Computed values

As measured, unstrained SnTe (rock salt, Fm-3m) has a band gap of 0.18 eV. Within HSE06 hybrid DFT, cubic SnTe (Fm-3m, #225) (on the lattice of GeTe) is found to have a computed band gap of 0.00 eV.